First-principles data

Compound, Space group, Case, observed, Functional, Result
Al₄P₃As, "P4̄m2, tetragonal", "ε_[100] = -1.6%, uniaxial", -, OFR2, "calculated direct gap Eg,dir 1.513 eV"
BaSnN₂, "I4̄2d, tetragonal", -, -, mBJ, "calculated direct gap Eg,dir 2.617 eV"
zircon-type lutetium vanadate, -, "ε_[001] = -1.2%, uniaxial", unstrained LuVO4 (I41/amd): band gap = 3.87 eV (luminescence excitation spectra), DFT (PBEsol), "calculated direct gap Eg,dir 2.948 eV"
Ag₂CdSiSeTe₃, "Cm, monoclinic", (100) in-plane biaxial strain of -1.2%, -, HISS, "calculated direct gap Eg,dir 1.563 eV; strain energy 2.193 meV atom⁻¹; average in-plane stress (σxx + σyy)/2 (tensile > 0) -0.987 GPa"
Na₂AcLuS₄, "P2/m, monoclinic", -, -, DFT (PBEsol), "calculated direct gap Eg,dir 2.312 eV"
CdHg₃O₄, "Pm, monoclinic", -, -, HSE06+D3(BJ), "calculated direct gap Eg,dir 2.237 eV"
MgAg₂GeS₄, "I4̄, tetragonal", -, -, BEEF-vdW, "calculated direct gap Eg,dir 1.329 eV"
Bi4Te4SeS, P2/m, on the lattice of Sn4Te4SeS, -, HSE06 hybrid DFT, "calculated direct gap Eg,dir 0.458 eV"
KVBr₆, "C2/m, monoclinic", -, -, DFT (PBEsol), "calculated direct gap Eg,dir 0.285 eV"
CsBe₄P₃, "P4/mmm, tetragonal", -, -, r2SCAN meta-GGA, "calculated direct gap Eg,dir 1.214 eV"
BeSe (beryllium selenide), "P4/nmm, tetragonal", "ε_[100] = -0.5%, uniaxial", "unstrained BeSe (zincblende, F-43m): smallest direct gap = 5.5 eV (direct gap at zone centre)", HISS, "calculated direct gap Eg,dir 3.914 eV"
CdHgS₂, "R3m, rhombohedral", using the CdHgSe₂ cell parameters, -, HLE17, "calculated direct gap Eg,dir 0.783 eV"